Computed values

GGA-PBEsol gives B6P (No. 166) a lattice constant a of 5.970 Å, a lattice constant c of 11.78 Å, a density of 2.626 g/cm³, a mean distance to the nearest neighbour of 1.761 Å, a shortest distance from P to its first shell of neighbours of 1.909 Å and a longest distance from P to its first shell of neighbours of 1.909 Å. In the lab, it shows a = 5.989, c = 11.859 Å (powder X-ray diffraction) and a density of 2.597 g/cm³ (boron carbide type, 300 K, X-ray).
Hartree-Fock predicts that CdS (R3m) has a computed band gap of 8.49 eV. In the lab, CdS (hexagonal) shows a band gap of 2.5 eV (direct, bulk).
HSE gives kyawthuite (SbBiO4) a computed smallest direct gap of 3.817 eV.
GGA-PBEsol predicts that rhombohedral BaTiO3 (No. 160) (at a pressure of 15 GPa) (remark: doubtful: two programs disagree under PBEsol; without LO-TO splitting) has a highest zone-center phonon of 529 cm⁻¹. In the lab, BaTiO3 (R3m) at ambient pressure shows a highest zone-centre phonon of 522 cm⁻¹ (single crystal, Raman scattering).
GGA-PBEsol predicts that Ti2RuZn (No. 123) (remark: without LO-TO splitting) has a highest zone-center phonon of 306 cm⁻¹.
DFT-LDA gives PbSO (No. 18) (remark: without LO-TO splitting) a highest zone-center phonon of 505 cm⁻¹.
PBEsol+DMFT gives CrZrCN (R3m) (remark: not the ground state) a largest lasting moment of a d shell in the paramagnet of 2.601 μB and a largest instantaneous moment of a d shell of 2.957 μB.
r²SCAN predicts that Hf2Sn (No. 65) ((100) in-plane biaxial strain of +2%, no out-of-plane cell relaxation) has a lowest optical phonon at the zone centre (negative if imaginary) of 78.58 cm⁻¹.
GGA-PBEsol gives Hf2NbCN (No. 160) a density of states within about 0.2 eV of the Fermi level of 0.296 states/eV per atom, a shear modulus (Hill average) of 129.9 GPa, a Young's modulus (Hill average) of 326.6 GPa, an elastic constant C11 of 411.6 GPa, an elastic constant C12 of 111.2 GPa and an elastic constant C13 of 137.6 GPa.
r²SCAN gives AgHgSbO4 (No. 82) (remark: without LO-TO splitting) a highest zone-center phonon of 688 cm⁻¹.
r²SCAN predicts that SrCaPd2Au8 (Imm2) has a density of states within about 0.4 eV of the Fermi level of 0.270 states/eV per atom, a shear modulus (Hill average) of 37.49 GPa, a Young's modulus (Hill average) of 101.3 GPa, a highest zone-centre vibration of the computed cell of 200.6 cm⁻¹, an energy of mixing from SrPdAu4 and CaPdAu4 in the P-6m2 structure of -1.345 meV/atom and a Poisson's ratio (Hill average) of 0.351.
r²SCAN gives K2NaOBr (No. 123) a computed smallest direct gap of 1.715 eV.